alpha-Bi2Mo3O12, at the r2SCAN geometry | G0W0@r²SCAN, plus r²SCAN's shift by spin-orbit coupling | theoretical band gap 3.99 eV [experiment: band gap 2.88 eV]
rocksalt NaF, at the r2SCAN geometry | G0W0@r²SCAN | theoretical band gap 11.80 eV [experiment: band gap 11.5 eV (approximate)]
defect stannite HgIn2Te4, r2SCAN+rVV10 optimized structure | DD-RSH-CAM with spin-orbit coupling | theoretical band gap 1.07 eV [experiment: band gap 0.9 eV (defect stannite, single crystal, 300 K, direct, E perpendicular to c, electroreflectance)]
cesium tin iodide Cs2SnI6 (Fm-3m), r2SCAN+rVV10 optimized structure | DD-RSH-CAM (remark: without spin–orbit coupling, which may invert its bands) | theoretical band gap 1.52 eV
B6P (R-3m) | HSEsol | theoretical band gap 3.25 eV [experiment: band gap 3.3 eV (boron carbide type, 300 K, indirect, E perpendicular to c, optical absorption)]
Ga2SnGeS6 (Fdd2), r2SCAN+rVV10 optimized structure | r²SCAN0 | theoretical band gap 3.09 eV
Ba3P3O10Cl (Pca21) | SCAN | theoretical band gap 5.96 eV
Tl2TeI6 (P21/c) | r²SCAN+rVV10 | theoretical band gap 1.67 eV [experiment: optical gap 1.47 eV (optical)]
magnesium gallium sulfide MgGa2S4 (C2/c) | HSEsol | theoretical band gap 3.23 eV
cesium erbium zinc telluride CsErZnTe3 (Cmcm), r2SCAN+rVV10 optimized structure | HSE06 (remark: 4f levels left out) | theoretical band gap 2.05 eV [experiment: band gap 2.12 eV (orthorhombic, approximate)]
zinc-blende GaP (F-43m) | r²SCAN+D4 | theoretical band gap 1.82 eV [experiment: band gap 2.27 eV (zincblende, 300 K, indirect)]
cerium ruthenium phosphide CeRu4P12 (Im-3) | AM05 | theoretical band gap 0.14 eV [experiment: optical gap 0.2 eV (filled skutterudite, optical)]
α-Sb5O7I, r2SCAN+rVV10 optimized structure | LAK | theoretical band gap 3.15 eV [experiment: optical gap 3.3 eV (2MC, single crystal, 298 K, optical absorption edge)]
K2WO4 (C2/m) | HSE06+D3 | theoretical band gap 6.30 eV
zincblende BP, at the r2SCAN geometry | LC-ωPBE | theoretical band gap 6.53 eV [experiment: band gap 2.0 eV (adamantine, 300 K)]
cesium copper sulfide CsCuS6 (P-1) | AM05 (remark: it relaxed far from the starting structure) | theoretical band gap 1.39 eV [experiment: band gap 2.2 eV]